Task: estimate the HSE06@PBE result for CdPtCl6 (R-3m).
Answer: calculated minimum direct band gap 3.126 eV

When InGa4N5 (alloy, P63mc) is measured, the band gap is 2.66 eV (film, 45 nm, band-edge photoluminescence peak).
Q: What does PBE give for InGa<sub>4</sub>N<sub>5</sub> (R3m) ([11-20]–[1-100] shear strain: +3%)?
A: The calculated minimum direct band gap is 0.433 eV.

Q: What does revPBE give for Li<sub>8</sub>Te<sub>3</sub>O (Pm-3m)?
A: The calculated minimum direct band gap is 1.743 eV.

Measurements on WSe2 (P63/mmc) find a smallest direct gap of 1.71 eV (2H, 77 K, A exciton transition energy, exciton binding not added).
Q: What does rev-vdW-DF2 give for 2H-WSe<sub>2</sub>?
A: The calculated minimum direct band gap is 1.516 eV.

In experiments on MgZnO2 (alloy, P63mc), the band gap is 4.5 eV (film).
Q: What does LDA give for MgZnO<sub>2</sub> (R-3m)?
A: The calculated minimum direct band gap is 3.194 eV.

Task: estimate the SCAN result for ZrGeO<sub>4</sub> (P4/nbm).
Answer: calculated minimum direct band gap 4.184 eV

Experimentally, unstrained SnSe2 (CdI2 type (C6), P-3m1) has a smallest direct gap of 1.62 eV (direct transition, optical absorption).
Task: estimate the PBE0 result for CdI2-type SnSe<sub>2</sub> (-1.2% isotropic strain within the (0001) plane).
Answer: calculated minimum direct band gap 2.442 eV

Q: What does PBE0 give for KScHf<sub>2</sub>O<sub>6</sub> (I-42m)?
A: The calculated minimum direct band gap is 5.764 eV.

Q: What does r2SCAN+D3(BJ) give for MgZnBi4O12 (Pm) (-1.6% biaxial strain in the (001) plane)?
A: The calculated minimum direct band gap is 0.288 eV.

In the lab, GaAl3O6 (alloy, R-3c) shows a band gap of 7.88 eV (film, XPS energy-loss onset).
Q: What does PBEsol give for GaAl<sub>3</sub>O<sub>6</sub> (Cm) (+1.5% isotropic strain within the (001) plane)?
A: The calculated minimum direct band gap is 3.785 eV.

Q: What does WC give for BaPbOS (R3m) (ε_[0001] = -2%, uniaxial)?
A: The calculated minimum direct band gap is 1.797 eV.

Q: What does optB86b-vdW give for MgAl2SnO6 (R32) (at 4 GPa)?
A: The calculated minimum direct band gap is 1.779 eV.

Q: What does GW (G₀W₀@PBE) give for ScTaO<sub>4</sub> (P-4m2)?
A: The calculated minimum direct band gap is 4.227 eV.

Task: estimate the HSE06@PBE result for Hf<sub>3</sub>ZrO<sub>8</sub> (P1) (+0.75% isotropic strain within the (001) plane).
Answer: calculated minimum direct band gap 6.339 eV

Task: estimate the PBEsol result for Sc<sub>2</sub>YAlO<sub>6</sub> (P-6m2) (in the Sc<sub>2</sub>InAlO<sub>6</sub> lattice).
Answer: calculated minimum direct band gap 3.469 eV

Q: What does HSE06 give for Zn<sub>2</sub>SSe (P-4m2) (+2.4% isotropic strain within the (110) plane)?
A: The calculated minimum direct band gap is 2.445 eV.

Measurements on ScPb2NbO6 (alloy, Pm-3m) find a band gap of 3.2 eV (optical absorption edge).
Q: What does PBE give for ScPb<sub>2</sub>NbO<sub>6</sub> (P4/mmm)?
A: The calculated minimum direct band gap is 1.433 eV.

Task: estimate the RPBE result for Mg<sub>2</sub>CdZnO<sub>4</sub> (P4/mmm).
Answer: calculated minimum direct band gap 2.381 eV

Task: estimate the HSE06@PBE result for CsGaO<sub>2</sub> (Fd-3m) (at 15 gigapascals).
Answer: calculated minimum direct band gap 5.977 eV

Task: estimate the PBE result for Zn₄SSeTe₂ (P3m1, #156).
Answer: calculated minimum direct band gap 0.305 eV

Q: What does HSE06@PBE give for KLaHf2O6 (P4/mmm) (at 3 GPa)?
A: The calculated minimum direct band gap is 5.478 eV.

Q: What does HSEsol give for TiSiN<sub>2</sub>O (Cc)?
A: The calculated minimum direct band gap is 3.655 eV.

Task: estimate the HSE06@PBE result for InAlO<sub>3</sub> (Cm) (+0.8% isotropic strain within the (010) plane).
Answer: calculated minimum direct band gap 3.643 eV

When ZrO2 (tetragonal, P42/nmc) is measured, the smallest direct gap is 5.87 eV (film, nanostructure, 5 nm layers in Al2O3 nanolaminate, Al2O3 absorption subtracted, optical transmission and reflection).
Q: What does HSE06@PBE give for tetragonal ZrO<sub>2</sub>?
A: The calculated minimum direct band gap is 6.144 eV.